{"compound": "cubic ordered Ga0.875Al0.125Sb", "space_group": "F-43m", "method": "r2SCAN+rVV10", "BTE-calculated LTC along the a axis at 300 K using r2SCAN [W/m·K]": 35.47, "κL along b at 300 K (r2SCAN, phonon BTE) [W/m·K]": 35.47, "lattice thermal conductivity along the c axis at 300 K (BTE, r2SCAN) [W/m·K]": 35.47, "κ-weighted median phonon MFP (r2SCAN, BTE, 300 K) [nm]": 669.4, "direction-averaged phonon thermal conductivity of the isotopically pure crystal at 300 K from the Boltzmann transport equation with r2SCAN [W/m·K]": 36.22, "τ_4ph⁻¹/τ_tot⁻¹ for heat-carrying modes (r2SCAN-BTE, T = 300 K) [%]": 19.0}
{"compound": "BaP4Te2", "space_group": "Pnma", "method": "r2SCAN+rVV10", "BTE-calculated LTC along the a axis at 300 K using r2SCAN [W/m·K]": 0.92, "κL along b at 300 K (r2SCAN, phonon BTE) [W/m·K]": 4.86, "lattice thermal conductivity along the c axis at 300 K (BTE, r2SCAN) [W/m·K]": 0.94, "κ-weighted median phonon MFP (r2SCAN, BTE, 300 K) [nm]": 18.0, "direction-averaged phonon thermal conductivity of the isotopically pure crystal at 300 K from the Boltzmann transport equation with r2SCAN [W/m·K]": 2.27, "τ_4ph⁻¹/τ_tot⁻¹ for heat-carrying modes (r2SCAN-BTE, T = 300 K) [%]": 12.4}
{"compound": "BZT (barium zinc tantalum oxide)", "method": "r2SCAN", "BTE-calculated LTC along the a axis at 300 K using r2SCAN [W/m·K]": 5.03, "κL along b at 300 K (r2SCAN, phonon BTE) [W/m·K]": 5.03, "lattice thermal conductivity along the c axis at 300 K (BTE, r2SCAN) [W/m·K]": 4.16, "κ-weighted median phonon MFP (r2SCAN, BTE, 300 K) [nm]": 10.2, "direction-averaged phonon thermal conductivity of the isotopically pure crystal at 300 K from the Boltzmann transport equation with r2SCAN [W/m·K]": 4.77, "τ_4ph⁻¹/τ_tot⁻¹ for heat-carrying modes (r2SCAN-BTE, T = 300 K) [%]": 8.4, "measured": "thermal conductivity = 3.9 W/(m K) (complex perovskite, ceramic)"}
{"compound": "monoclinic GeSeTe", "space_group": "P2_1/c", "method": "r2SCAN+D4", "BTE-calculated LTC along the a axis at 300 K using r2SCAN [W/m·K]": 0.41, "κL along b at 300 K (r2SCAN, phonon BTE) [W/m·K]": 0.75, "lattice thermal conductivity along the c axis at 300 K (BTE, r2SCAN) [W/m·K]": 1.07, "τ_4ph⁻¹/τ_tot⁻¹ for heat-carrying modes (r2SCAN-BTE, T = 300 K) [%]": 18.0, "κ-weighted median phonon MFP (r2SCAN, BTE, 300 K) [nm]": 8.6, "direction-averaged phonon thermal conductivity of the isotopically pure crystal at 300 K from the Boltzmann transport equation with r2SCAN [W/m·K]": 0.75}
{"compound": "monoclinic Ag2AlGaS2Se2", "space_group": "C2", "method": "r2SCAN", "BTE-calculated LTC along the a axis at 300 K using r2SCAN [W/m·K]": 0.67, "κL along b at 300 K (r2SCAN, phonon BTE) [W/m·K]": 0.52, "lattice thermal conductivity along the c axis at 300 K (BTE, r2SCAN) [W/m·K]": 0.74, "κ-weighted median phonon MFP (r2SCAN, BTE, 300 K) [nm]": 4.3, "direction-averaged phonon thermal conductivity of the isotopically pure crystal at 300 K from the Boltzmann transport equation with r2SCAN [W/m·K]": 0.61, "τ_4ph⁻¹/τ_tot⁻¹ for heat-carrying modes (r2SCAN-BTE, T = 300 K) [%]": 25.6}
{"compound": "orthorhombic GeHfTe4", "space_group": "Cmc2_1", "method": "r2SCAN+D4", "BTE-calculated LTC along the a axis at 300 K using r2SCAN [W/m·K]": 6.32, "κL along b at 300 K (r2SCAN, phonon BTE) [W/m·K]": 0.75, "lattice thermal conductivity along the c axis at 300 K (BTE, r2SCAN) [W/m·K]": 2.36, "τ_4ph⁻¹/τ_tot⁻¹ for heat-carrying modes (r2SCAN-BTE, T = 300 K) [%]": 4.7, "κ-weighted median phonon MFP (r2SCAN, BTE, 300 K) [nm]": 40.9, "direction-averaged phonon thermal conductivity of the isotopically pure crystal at 300 K from the Boltzmann transport equation with r2SCAN [W/m·K]": 3.19}
{"compound": "orthorhombic CaO3Sn2", "space_group": "Pnma", "method": "r2SCAN+rVV10", "BTE-calculated LTC along the a axis at 300 K using r2SCAN [W/m·K]": 10.18, "κL along b at 300 K (r2SCAN, phonon BTE) [W/m·K]": 2.44, "lattice thermal conductivity along the c axis at 300 K (BTE, r2SCAN) [W/m·K]": 5.28, "κ-weighted median phonon MFP (r2SCAN, BTE, 300 K) [nm]": 77.1, "direction-averaged phonon thermal conductivity of the isotopically pure crystal at 300 K from the Boltzmann transport equation with r2SCAN [W/m·K]": 6.09, "τ_4ph⁻¹/τ_tot⁻¹ for heat-carrying modes (r2SCAN-BTE, T = 300 K) [%]": 7.1}
{"compound": "Rb2Pb2Pt2O7", "space_group": "P-1", "method": "r2SCAN", "BTE-calculated LTC along the a axis at 300 K using r2SCAN [W/m·K]": 4.20, "κL along b at 300 K (r2SCAN, phonon BTE) [W/m·K]": 0.94, "lattice thermal conductivity along the c axis at 300 K (BTE, r2SCAN) [W/m·K]": 1.25, "κ-weighted median phonon MFP (r2SCAN, BTE, 300 K) [nm]": 12.0, "direction-averaged phonon thermal conductivity of the isotopically pure crystal at 300 K from the Boltzmann transport equation with r2SCAN [W/m·K]": 2.11, "τ_4ph⁻¹/τ_tot⁻¹ for heat-carrying modes (r2SCAN-BTE, T = 300 K) [%]": 10.3}
{"compound": "orthorhombic AlIn2N3", "space_group": "Cmc2_1", "method": "r2SCAN+rVV10", "BTE-calculated LTC along the a axis at 300 K using r2SCAN [W/m·K]": 45.12, "κL along b at 300 K (r2SCAN, phonon BTE) [W/m·K]": 51.25, "lattice thermal conductivity along the c axis at 300 K (BTE, r2SCAN) [W/m·K]": 53.54, "κ-weighted median phonon MFP (r2SCAN, BTE, 300 K) [nm]": 397.2, "direction-averaged phonon thermal conductivity of the isotopically pure crystal at 300 K from the Boltzmann transport equation with r2SCAN [W/m·K]": 50.26, "τ_4ph⁻¹/τ_tot⁻¹ for heat-carrying modes (r2SCAN-BTE, T = 300 K) [%]": 4.3}
{"compound": "orthorhombic CuK2P", "space_group": "Cmcm", "method": "r2SCAN", "BTE-calculated LTC along the a axis at 300 K using r2SCAN [W/m·K]": 1.72, "κL along b at 300 K (r2SCAN, phonon BTE) [W/m·K]": 1.52, "lattice thermal conductivity along the c axis at 300 K (BTE, r2SCAN) [W/m·K]": 2.00, "κ-weighted median phonon MFP (r2SCAN, BTE, 300 K) [nm]": 9.8, "direction-averaged phonon thermal conductivity of the isotopically pure crystal at 300 K from the Boltzmann transport equation with r2SCAN [W/m·K]": 1.76, "τ_4ph⁻¹/τ_tot⁻¹ for heat-carrying modes (r2SCAN-BTE, T = 300 K) [%]": 15.8}
{"compound": "cubic Be3Se4Zn", "space_group": "P-43m", "method": "r2SCAN", "BTE-calculated LTC along the a axis at 300 K using r2SCAN [W/m·K]": 28.81, "κL along b at 300 K (r2SCAN, phonon BTE) [W/m·K]": 28.81, "lattice thermal conductivity along the c axis at 300 K (BTE, r2SCAN) [W/m·K]": 28.81, "κ-weighted median phonon MFP (r2SCAN, BTE, 300 K) [nm]": 166.9, "direction-averaged phonon thermal conductivity of the isotopically pure crystal at 300 K from the Boltzmann transport equation with r2SCAN [W/m·K]": 33.06, "four-phonon contribution to the total scattering rate of heat-carrying phonons at 300 K (r2SCAN) [%]": 6.11}
{"compound": "Al5La3O12 garnet", "method": "r2SCAN", "BTE-calculated LTC along the a axis at 300 K using r2SCAN [W/m·K]": 7.77, "κL along b at 300 K (r2SCAN, phonon BTE) [W/m·K]": 7.77, "lattice thermal conductivity along the c axis at 300 K (BTE, r2SCAN) [W/m·K]": 7.77, "κ-weighted median phonon MFP (r2SCAN, BTE, 300 K) [nm]": 183.0, "direction-averaged phonon thermal conductivity of the isotopically pure crystal at 300 K from the Boltzmann transport equation with r2SCAN [W/m·K]": 8.05, "τ_4ph⁻¹/τ_tot⁻¹ for heat-carrying modes (r2SCAN-BTE, T = 300 K) [%]": 2.5}
{"compound": "Cu2ZnSnS4", "space_group": "I-42m", "method": "r2SCAN", "BTE-calculated LTC along the a axis at 300 K using r2SCAN [W/m·K]": 10.01, "κL along b at 300 K (r2SCAN, phonon BTE) [W/m·K]": 10.01, "lattice thermal conductivity along the c axis at 300 K (BTE, r2SCAN) [W/m·K]": 9.51, "κ-weighted median phonon MFP (r2SCAN, BTE, 300 K) [nm]": 185.5, "direction-averaged phonon thermal conductivity of the isotopically pure crystal at 300 K from the Boltzmann transport equation with r2SCAN [W/m·K]": 9.96, "τ_4ph⁻¹/τ_tot⁻¹ for heat-carrying modes (r2SCAN-BTE, T = 300 K) [%]": 18.6, "measured": "thermal conductivity = 3 W/(m K) (300 K, measured total conductivity of a poor electrical conductor)"}
{"compound": "rock-salt magnesium monoxide", "method": "r2SCAN", "BTE-calculated LTC along the a axis at 300 K using r2SCAN [W/m·K]": 58.16, "κL along b at 300 K (r2SCAN, phonon BTE) [W/m·K]": 58.16, "lattice thermal conductivity along the c axis at 300 K (BTE, r2SCAN) [W/m·K]": 58.16, "κ-weighted median phonon MFP (r2SCAN, BTE, 300 K) [nm]": 43.2, "direction-averaged phonon thermal conductivity of the isotopically pure crystal at 300 K from the Boltzmann transport equation with r2SCAN [W/m·K]": 66.37, "τ_4ph⁻¹/τ_tot⁻¹ for heat-carrying modes (r2SCAN-BTE, T = 300 K) [%]": 10.3, "measured": "thermal conductivity = 37.7 W/(m K) (cubic, 311 K), thermal conductivity = 37 W/(m K) (ceramic, 300 K)"}
{"compound": "tetragonal Al2S2Te", "space_group": "I4_1md", "method": "r2SCAN+rVV10", "BTE-calculated LTC along the a axis at 300 K using r2SCAN [W/m·K]": 5.25, "κL along b at 300 K (r2SCAN, phonon BTE) [W/m·K]": 5.25, "lattice thermal conductivity along the c axis at 300 K (BTE, r2SCAN) [W/m·K]": 5.66, "κ-weighted median phonon MFP (r2SCAN, BTE, 300 K) [nm]": 153.5, "direction-averaged phonon thermal conductivity of the isotopically pure crystal at 300 K from the Boltzmann transport equation with r2SCAN [W/m·K]": 5.48, "τ_4ph⁻¹/τ_tot⁻¹ for heat-carrying modes (r2SCAN-BTE, T = 300 K) [%]": 7.1}
{"compound": "tetragonal AlCuTe4Zn2", "space_group": "I-42m", "method": "r2SCAN+rVV10", "BTE-calculated LTC along the a axis at 300 K using r2SCAN [W/m·K]": 12.64, "κL along b at 300 K (r2SCAN, phonon BTE) [W/m·K]": 12.64, "lattice thermal conductivity along the c axis at 300 K (BTE, r2SCAN) [W/m·K]": 12.28, "κ-weighted median phonon MFP (r2SCAN, BTE, 300 K) [nm]": 223.5, "direction-averaged phonon thermal conductivity of the isotopically pure crystal at 300 K from the Boltzmann transport equation with r2SCAN [W/m·K]": 12.86, "τ_4ph⁻¹/τ_tot⁻¹ for heat-carrying modes (r2SCAN-BTE, T = 300 K) [%]": 16.3}
{"compound": "hexagonal silver aluminium oxide", "space_group": "P6_3/mmc", "method": "r2SCAN", "BTE-calculated LTC along the a axis at 300 K using r2SCAN [W/m·K]": 44.73, "κL along b at 300 K (r2SCAN, phonon BTE) [W/m·K]": 44.73, "lattice thermal conductivity along the c axis at 300 K (BTE, r2SCAN) [W/m·K]": 39.30, "κ-weighted median phonon MFP (r2SCAN, BTE, 300 K) [nm]": 44.6, "direction-averaged phonon thermal conductivity of the isotopically pure crystal at 300 K from the Boltzmann transport equation with r2SCAN [W/m·K]": 43.55, "τ_4ph⁻¹/τ_tot⁻¹ for heat-carrying modes (r2SCAN-BTE, T = 300 K) [%]": 11.8}
{"compound": "β-Al2TiO5", "space_group": "Cmcm", "method": "r2SCAN", "BTE-calculated LTC along the a axis at 300 K using r2SCAN [W/m·K]": 11.72, "κL along b at 300 K (r2SCAN, phonon BTE) [W/m·K]": 13.27, "lattice thermal conductivity along the c axis at 300 K (BTE, r2SCAN) [W/m·K]": 12.38, "κ-weighted median phonon MFP (r2SCAN, BTE, 300 K) [nm]": 88.4, "direction-averaged phonon thermal conductivity of the isotopically pure crystal at 300 K from the Boltzmann transport equation with r2SCAN [W/m·K]": 12.49, "τ_4ph⁻¹/τ_tot⁻¹ for heat-carrying modes (r2SCAN-BTE, T = 300 K) [%]": 8.0, "measured": "thermal conductivity = 2 W/(m K) (tialite, ceramic, sintered at 1500 C, density only 2.9-3.0 g/cm3)"}
{"compound": "monoclinic AlAsGa2Se3", "space_group": "Cm", "method": "r2SCAN", "BTE-calculated LTC along the a axis at 300 K using r2SCAN [W/m·K]": 7.97, "κL along b at 300 K (r2SCAN, phonon BTE) [W/m·K]": 15.04, "lattice thermal conductivity along the c axis at 300 K (BTE, r2SCAN) [W/m·K]": 6.87, "κ-weighted median phonon MFP (r2SCAN, BTE, 300 K) [nm]": 80.8, "direction-averaged phonon thermal conductivity of the isotopically pure crystal at 300 K from the Boltzmann transport equation with r2SCAN [W/m·K]": 10.29, "τ_4ph⁻¹/τ_tot⁻¹ for heat-carrying modes (r2SCAN-BTE, T = 300 K) [%]": 14.0}
{"compound": "rhombohedral dimolybdenum trioxide", "space_group": "R-3c", "method": "r2SCAN", "remark": "without scattering by electrons", "BTE-calculated LTC along the a axis at 300 K using r2SCAN [W/m·K]": 34.46, "κL along b at 300 K (r2SCAN, phonon BTE) [W/m·K]": 34.46, "lattice thermal conductivity along the c axis at 300 K (BTE, r2SCAN) [W/m·K]": 48.44, "direction-averaged phonon thermal conductivity of the isotopically pure crystal at 300 K from the Boltzmann transport equation with r2SCAN [W/m·K]": 43.77, "lattice thermal conductivity along the most conductive direction at 300 K (BTE, r2SCAN) [W/m·K]": 48.44}
{"compound": "orthorhombic AsAuS", "space_group": "Pca2_1", "method": "r2SCAN+rVV10", "BTE-calculated LTC along the a axis at 300 K using r2SCAN [W/m·K]": 2.00, "κL along b at 300 K (r2SCAN, phonon BTE) [W/m·K]": 20.77, "lattice thermal conductivity along the c axis at 300 K (BTE, r2SCAN) [W/m·K]": 16.66, "κ-weighted median phonon MFP (r2SCAN, BTE, 300 K) [nm]": 101.2, "direction-averaged phonon thermal conductivity of the isotopically pure crystal at 300 K from the Boltzmann transport equation with r2SCAN [W/m·K]": 13.16, "τ_4ph⁻¹/τ_tot⁻¹ for heat-carrying modes (r2SCAN-BTE, T = 300 K) [%]": 11.5}
{"compound": "orthorhombic Ca2Se4Si", "space_group": "Pnma", "method": "r2SCAN", "BTE-calculated LTC along the a axis at 300 K using r2SCAN [W/m·K]": 1.65, "κL along b at 300 K (r2SCAN, phonon BTE) [W/m·K]": 2.31, "lattice thermal conductivity along the c axis at 300 K (BTE, r2SCAN) [W/m·K]": 3.10, "κ-weighted median phonon MFP (r2SCAN, BTE, 300 K) [nm]": 40.0, "direction-averaged phonon thermal conductivity of the isotopically pure crystal at 300 K from the Boltzmann transport equation with r2SCAN [W/m·K]": 2.41, "τ_4ph⁻¹/τ_tot⁻¹ for heat-carrying modes (r2SCAN-BTE, T = 300 K) [%]": 8.0}
{"compound": "1T-ZrSe2", "space_group": "P-3m1", "method": "r2SCAN+D4", "BTE-calculated LTC along the a axis at 300 K using r2SCAN [W/m·K]": 10.74, "κL along b at 300 K (r2SCAN, phonon BTE) [W/m·K]": 10.74, "lattice thermal conductivity along the c axis at 300 K (BTE, r2SCAN) [W/m·K]": 1.73, "τ_4ph⁻¹/τ_tot⁻¹ for heat-carrying modes (r2SCAN-BTE, T = 300 K) [%]": 7.4, "κ-weighted median phonon MFP (r2SCAN, BTE, 300 K) [nm]": 56.4, "direction-averaged phonon thermal conductivity of the isotopically pure crystal at 300 K from the Boltzmann transport equation with r2SCAN [W/m·K]": 7.84}
{"compound": "tetragonal ordered Hg0.5Zn0.5Te", "space_group": "I-42d", "method": "r2SCAN+rVV10", "BTE-calculated LTC along the a axis at 300 K using r2SCAN [W/m·K]": 1.05, "κL along b at 300 K (r2SCAN, phonon BTE) [W/m·K]": 1.05, "lattice thermal conductivity along the c axis at 300 K (BTE, r2SCAN) [W/m·K]": 1.09, "κ-weighted median phonon MFP (r2SCAN, BTE, 300 K) [nm]": 38.4, "direction-averaged phonon thermal conductivity of the isotopically pure crystal at 300 K from the Boltzmann transport equation with r2SCAN [W/m·K]": 1.07, "τ_4ph⁻¹/τ_tot⁻¹ for heat-carrying modes (r2SCAN-BTE, T = 300 K) [%]": 32.0}